Calculated properties

S2SeTeZn4 [Pmm2, #25], -3% biaxial strain parallel to (010), zero out-of-plane strain
functional: GGA-PBEsol
remark: doubtful
mean electronic dielectric constant ε∞: 7.268
isotropically averaged refractive index n(λ → ∞): 2.696

Bi2CaPb [P4/mmm, #123], +1% strain along [100], no Poisson relaxation
functional: SevenNet-l3i5 (machine-learned potential)
strain energy: 0.408 meV atom⁻¹
uniaxial stress (tension positive): 0.411 GPa

LaAlSi [I41md], on the lattice of LaAlGe
functional: GGA-PBE
average nearest-neighbor distance: 2.751 Å
⟨dNN⟩ (Si site, 3-fold coordination): 2.500 Å

AsBaCo2O8P [R3, #146]
functional: revPBE
formation energy: -1.63 eV atom⁻¹

ordered LiCl0.8Br0.2 [Immm, #71], +1.2% (010) biaxial strain
functional: GGA-PBEsol
d_max from Br to its first coordination shell: 2.696 Å
(010) out-of-plane strain: -0.779 %

O4Pb3Sn [Imma, #74]
functional: rev-vdW-DF2
ΔE relative to the P4mm configuration: -7.302 meV atom⁻¹

MgZnO2 [R-3m], -2.25% uniaxial strain along [0001]
functional: r²SCAN
remark: without LO-TO splitting
top zone-centre optical mode: 566 cm-1

Fe2Mn2Ni3Pd [P4mm, #99]
functional: PET-OMat-S (machine-learned potential)
G_VRH: 64.97 GPa
E_VRH: 171.4 GPa
C11: 248.2 GPa
C12: 64.03 GPa
C13: 147.5 GPa
C33: 225.6 GPa

O9Sr3Ti2Zr [P4/mmm, #123]
functional: GGA-PBE
harmonic mean of the directional hole effective masses: 1.473 m_e

ordered Ga0.5Al0.5N [Pmn21, #31], P = 4 GPa
functional: GGA-PBEsol
length of lattice vector a: 3.127 Å
b-axis lattice constant: 5.412 Å
c-axis length: 5.058 Å
D_calc: 4.840 g/cm³
average nearest-neighbor distance: 1.890 Å
shortest N–X distance (X in the first shell): 1.874 Å

C49 TiSi2 [Cmcm]
functional: GGA-PBE
length of lattice vector a: 3.547 Å
b-axis lattice constant: 13.56 Å
c-axis length: 3.578 Å
D_calc: 4.017 g/cm³
average nearest-neighbor distance: 2.503 Å
shortest Si–X distance (X in the first shell): 2.402 Å
experiment: density 3.85 g/cm³ (C49, X-ray); TiSi2 (Cmcm): a = 3.55, b = 13.49, c = 3.55 Å (film, X-ray diffraction, on the paper's own axes)

TiNiGeSi [Pm], +0.8% biaxial strain in the (001) plane
functional: GGA-PBEsol
volume per atom: 14.0 Å³ per atom

S2Ti [P63/mmc, #194], -1% strain applied along the [0001] axis
functional: DFT-LDA
lowest zone-center optical phonon frequency (negative if imaginary): 22.73 cm-1

VOCl, sheet, +2% biaxial strain in its plane
functional: r2SCAN+rVV10
maximum local spin moment: 1.880 μ_B

InN7Sc6 [R-3m, #166], +3% (0001) biaxial strain
functional: PET-MAD-S 1.6 (machine-learned potential)
volume per atom: 12.0 Å³ per atom

zinc-blende GaN [F-43m, #216]
functional: DFT-LDA
volume per atom: 11.2 Å³ per atom
experiment: GaN (P63mc): volume 11.52 Å³/atom (diffraction)